With r2SCAN+rVV10, we obtain for NaBa$_{3}$Cl$_{7}$ (P6$_{3}$) (remark: without LO-TO splitting) an ω$_{max}$(Γ) of 276 cm⁻¹.
Calculations on BaCu (P6$_{3}$/mmc) with anisotropic Eliashberg theory in PBEsol yield a superconducting critical temperature T$_{c}$ (anisotropic Migdal–Eliashberg) of 0.0 K.
Calculations on ordered Sn$_{0.5}$Ge$_{0.5}$ClF (P2$_{1}$) with HSE yield a calculated E$_{g}$ of 4.54 eV.
Calculations on ZrNBr (R-3m) with HSE yield a calculated direct gap E$_{g}$^dir of 3.05 eV.
With r²SCAN, we obtain for CaCl$_{2}$F$_{8}$ (P4/mcc) a volume of 15.7 A^3/atom.
With r2SCAN+rVV10, we obtain for NiAlSi2 (P3m1) a plasma frequency anisotropy (ω$_{p}$,max − ω$_{p}$,min) of 4.97 eV.
Calculations on CaNiPH (P4/nmm) with GGA-PBEsol yield a smallest principal value of the phonon-limited resistivity tensor at 300 K of 20.01 μΩ cm, a ratio of the largest to the smallest principal resistivity of 11.21 and an electrical resistivity of a square nanowire 8 nm wide at 300 K of 28.1 μΩ cm.
With r2SCAN+rVV10, we obtain for KUO$_{2}$(BO$_{3}$) (P1) an E$_{form}$ of -2.91 eV/atom.
With r²SCAN, we obtain for TcSi (Pm-3m) a net magnetic moment μ of 0.00 μ_B/atom.
Calculations on TiNiBe$_{4}$ (F$\bar{4}$3m) with r²SCAN yield an E$_{form}$ of -0.26 eV/atom.
Calculations on CaPt3As (P4/nmm) with r²SCAN yield a density of 12.57 g/cm^3, an energy above the convex hull of competing phases of 18 meV per atom, a cohesive energy E$_{c}$ of 5.20 eV/atom and a total density of states (TDOS) at E$_{F}$ of 0.56 per eV per atom.
Calculations on Ti$_{3}$InB (Pm$\bar{3}$m) with GGA-PBEsol yield an E$_{form}$ of -0.42 eV/atom.
With r2SCAN+rVV10, we obtain for RbMgI$_{3}$ (P6$_{3}$/mmc) a hole effective mass in the heaviest direction of 1.55 m_0, a VB1–VB2 splitting at the VBM of 0.38 eV, a smallest splitting between the lowest and next conduction bands near the conduction band minimum of 0.52 eV, a smallest separation ΔE$_{min}$ to the next band for near-edge hole states of 0.25 eV, an abs(E$_{c}$↑ − E$_{c}$↓) of 0.00 eV and an abs(E$_{v}$↑ − E$_{v}$↓) of 0.00 eV.
Calculations on HfTe$_{6}$Cl$_{6}$ (Pbcm) with r2SCAN+rVV10 yield a frequency of the lowest-lying optical mode of 27 cm⁻¹ and a maximum zone-center phonon frequency with LO-TO splitting of 330 cm⁻¹.
With the Bethe-Salpeter equation (on r2SCAN's bands), we obtain for AgOCN (P2$_{1}$/m) a total oscillator strength of the lowest bright exciton of 0.27 per nm³, an energy of the lowest singlet exciton relative to the lowest triplet of 411.0 meV, a lowest singlet exciton binding energy from the Bethe–Salpeter equation of 0.885 eV and an energy of the first bright exciton relative to the lowest singlet exciton of 308 meV.
With r2SCAN+rVV10, we obtain for Na$_{2}$LiI$_{5}$ (C2/m) a volume of 35.0 A^3/atom.
With r2SCAN, static, by perturbation theory, we obtain for NaVO$_{3}$ (R3c) a powder d$_{eff}$ in the static limit of 22.87 pm/V and a zero-frequency NLO coefficient d for co-polarized fields, maximized over direction of 29.07 pm/V.
Calculations on ScZrCd (I4mm) with GGA-PBEsol yield a smallest principal value of the phonon-limited resistivity tensor at 300 K of 35.46 μΩ cm, a ratio of the largest to the smallest principal resistivity of 1.43, a phonon contribution to the electrical resistivity at 77 K (Ziman formula) of 6.53 μΩ cm, a temperature coefficient of resistivity (TCR) due to electron-phonon scattering at 300 K of 0.36 % per K, an electron mean free time in the Drude model at 300 K of 13.0 fs and an unscreened plasma energy ħω_p calculated with the PBEsol functional of 3.09 eV.
With r2SCAN, of the electrons alone, at long wavelengths, we obtain for Al$_{2}$O$_{3}$ (Cmc2$_{1}$) a real part of the refractive index of 1.742 and an optical birefringence of 0.018. Experiment gives Al2O3 (phase not stated) a size of the birefringence of 0.008. Experiment gives Al2O3 (sapphire, R-3c) a refractive index of 1.76 (birefringent).
Calculations on rhombohedral CsPbF$_{3}$ with r²SCAN yield an E$_{form}$ of -2.71 eV/atom.
Calculations on Hf$_{2}$In$_{3}$C (P$\bar{3}$m1) with r2SCAN+rVV10 yield a volume of 19.5 A^3/atom.
With HSE, we obtain for Tl2HfF6 (R3m) a calculated direct gap E$_{g}$^dir of 5.72 eV.
Calculations on Li$_{5}$Bi$_{6}$ (Immm) with linear response in PBEsol yield an electron-phonon mass enhancement parameter λ of 0.75.
Calculations on double perovskite Ca$_{2}$ScTaO$_{6}$ (temperature: 300, grain: 20) with Boltzmann equation in r2SCAN yield a κ$_{l}$,avg (300 K, phonon BTE, r2SCAN) of 5.01 W m-1 K-1, a smallest principal value of the lattice thermal conductivity tensor at 300 K from the Boltzmann transport equation with r²SCAN of 4.48 W m-1 K-1, a ratio of maximum to minimum directional lattice thermal conductivity at 300 K from the Boltzmann transport equation with the r2SCAN functional of 1.21, an average frequency-normalised phonon linewidth at 300 K (Boltzmann transport, r2SCAN) of 2.2 %, a coherence fraction κ$_{C}$/(κ$_{P}$ + κ$_{C}$) at 300 K from r2SCAN BTE calculations of 12 % and a r2SCAN lattice thermal conductivity at 300 K for a grain size of 20 nm of 2.5 W m-1 K-1.
With r²SCAN, we obtain for CaY2Al2 (Pmmn) (no spin) a density of 3.08 g/cm^3, a cohesive energy E$_{c}$ of 3.84 eV/atom and a total density of states (TDOS) at E$_{F}$ of 0.956 per eV per atom.
With rev-vdW-DF2, we obtain for HgPSe2S (P-1) an E$_{form}$ of -0.13 eV/atom.
Calculations on CuZr$_{2}$Te$_{4}$ (Fd$\bar{3}$m) with r²SCAN yield an E$_{form}$ of -0.85 eV/atom.
Calculations on RbNbBrCl$_{5}$ (P1) (element: Rb) with PBEsol, harmonic yield a lowest zone-centre optic phonon frequency in PBEsol (negative values denote imaginary modes) of 29 cm⁻¹, an ω$_{max}$(Γ) (PBEsol, no NAC) of 349 cm⁻¹, a minimum phonon wavenumber over wave vectors that double the unit cell (DFT-PBEsol, negative when imaginary) of 15 cm⁻¹, a PBEsol frequency of the most unstable phonon mode (negative, or 0 if no mode is unstable) of 0 cm⁻¹, a maximum phonon frequency (PBEsol) of 374 cm⁻¹ and an average phonon frequency (PBEsol) of 141 cm⁻¹.
Calculations on GaS (Pnnm) with r²SCAN yield a volume of 22.9 A^3/atom. As measured, GaS (P63/mmc) has a volume of 21.57 Å³/atom (diffraction).
Calculations on Pd2PtTl (I4/mmm) with r²SCAN yield an Allen-Dynes logarithmic average frequency ω$_{ln}$ calculated with the r2SCAN functional of 10.9 meV and a λ⟨ω²⟩ of 25 meV².
With a learned potential, at 300 K with vibrations, on a structure that the potential relaxed and DFT didn't, we obtain for LaB$_{2}$C$_{4}$ (Cmmm) a MLIP atomic volume at 300 K with phonon contributions of 11.43 A^3/atom.
With a learned potential, harmonic, on a structure that the potential relaxed and DFT didn't, we obtain for Ta5NiH4 (P-4m2) (element: H) a wavenumber of the lowest-lying q = 0 optical phonon computed with an ML potential (negative for an unstable mode) of 61 cm⁻¹, a maximum phonon frequency at Γ from a machine-learned interatomic potential (no NAC) of 1549 cm⁻¹, a phonon ω$_{min}$ over cell-doubling q (ML potential, < 0 if imaginary) of 25 cm⁻¹, a largest imaginary phonon frequency from a machine-learning potential (given as negative, 0 if none) of 0 cm⁻¹, a MLIP maximum phonon frequency of 1573 cm⁻¹ and a ⟨ω$_{ph}$⟩ (ML potential) of 623 cm⁻¹.